Calculated properties

Task: estimate the BEEF-vdW result for Ti<sub>6</sub>ZnSn (space group Pm-3) (lattice fixed to that of Ti<sub>6</sub>ZnGa).
Answer: electronic DOS in a window of about ±0.2 eV centered on the Fermi energy 1.203 states/eV per atom

Q: What does PET-OMAD-S+D3(BJ) (machine-learned potential) give for GeS<sub>2</sub> (space group Pna2<sub>1</sub>)?
A: The atomic volume is 21.4 A^3/atom.
As measured, GeS2 (I-42d) has a volume of 22.88 Å³/atom (diffraction).

Task: estimate the PBE0-1/3 result for ZnC4H4SeS3 (space group P1).
Answer: calculated energy gap 4.27 eV

Q: What does HSE06 give for BaTaP<sub>2</sub> (space group R-3m)?
A: The atomic volume is 22.1 A^3/atom.

Task: estimate the PBEsol result for Hf<sub>3</sub>ZrO<sub>8</sub> (space group P1).
Answer: formation enthalpy -3.54 eV per atom

Task: estimate the PBEsol result for Li<sub>9</sub>NTe<sub>3</sub> (space group Pm-3m).
Answer: calculated energy gap 1.83 eV

Q: What does r2SCAN give for GaPSSe<sub>3</sub> (space group P1)?
A: The calculated energy gap is 1.96 eV.

Q: What does PET-OMat-S (machine-learned potential) give for Zr<sub>2</sub>GaSi<sub>2</sub> (space group C2/c) (remark: without LO-TO splitting)?
A: The top zone-centre optical mode is 386 cm-1.

Q: What does PBEsol give for RbCsAg<sub>3</sub>AuP<sub>2</sub> (space group Cm)?
A: The atomic volume is 31.3 A^3/atom.

Task: estimate the mTASK result for MgVO<sub>3</sub> (space group Cmcm) (+1.6% (100) biaxial strain, out-of-plane dimension fixed).
Answer: net spin moment 0.20 Bohr magnetons per atom

Q: What does r2SCAN give for GaSc<sub>2</sub>AlN<sub>4</sub> (space group Pmmm)?
A: The formation enthalpy is -1.36 eV per atom.

Task: estimate the r2SCAN result for Li<sub>2</sub>SrI<sub>4</sub> (space group C2/m).
Answer: formation enthalpy -1.75 eV per atom